Calculated properties

formula, space group, system, method, result, observed
Mo4AlS8, F-43m, at 4.5 GPa, SevenNet-l3i5 (machine-learned potential), volume 17.3 Å³ per atom, Mo4AlS8 (F-43m) at ambient pressure: volume 17.65 Å³/atom (diffraction)
In3RbSe2, "P6/mmm, no. 191", -, PET-OMAD-S (machine-learned potential), formation energy -0.33 eV per atom, -
CuMgPI, "Pmm2, no. 25", -, PBEsol, density of states within about 0.2 eV of the Fermi level 0.505 states/eV per atom; mean Fermi velocity 3.427 10⁵ m/s, -
Zn3V, "Pm-3m, no. 221", -1.5% (001) biaxial strain, SevenNet-0 (machine-learned potential), "energy relative to the unstrained cell 2.340 meV/atom; mean in-plane stress, positive in tension -1.851 GPa", -
TiRu2IrO8, P2/m, -, SevenNet-0 (machine-learned potential), volume 10.8 Å³ per atom, -
Sn3Ge3N8, "P-6, no. 174", -, PET-OMAD-S+D3(BJ) (machine-learned potential), formation energy -0.04 eV per atom, -
Na2As2SnS6, "P-3, no. 147", -, PBEsol, elastic constant C13 15.18 GPa; elastic constant C33 44.40 GPa; elastic constant C44 11.47 GPa; Poisson's ratio (Hill average) 0.281; longitudinal speed of sound in a polycrystal 4.064 km/s; transverse speed of sound in a polycrystal 2.242 km/s, -
Sn2Zn3MgSi2N8, "C2, no. 5", "ε_[100] = -1.2%, uniaxial", PET-OMAD-S+D3(BJ) (machine-learned potential), volume 11.6 Å³ per atom, -
GaInY2O6, "P-6m2, no. 187", -2% (0001) biaxial strain, MACE-MPA-0 (machine-learned potential), "energy relative to the unstrained cell 7.004 meV/atom; mean in-plane stress, positive in tension -4.225 GPa", -
Al4Ga4P7As, "P3m1, no. 156", "ε_[0001] = +0.5%, uniaxial", PBEsol, "hole mass (harmonic mean over directions) 0.273 m_e; energy relative to the unstrained cell 0.233 meV/atom; uniaxial stress, positive in tension 0.803 GPa", -
zinc-blende gallium bismuthide, -, -, PBEsol, formation energy 0.05 eV per atom, -
Mo5Ta3, "Pmmm, no. 47", +3% (010) biaxial strain, r2SCAN, lattice constant a 3.304 Å; lattice constant b 4.369 Å; lattice constant c 9.404 Å; density 12.51 g/cm³; mean distance to the nearest neighbour 2.739 Å; shortest distance from Ta to its first shell of neighbours 2.739 Å, -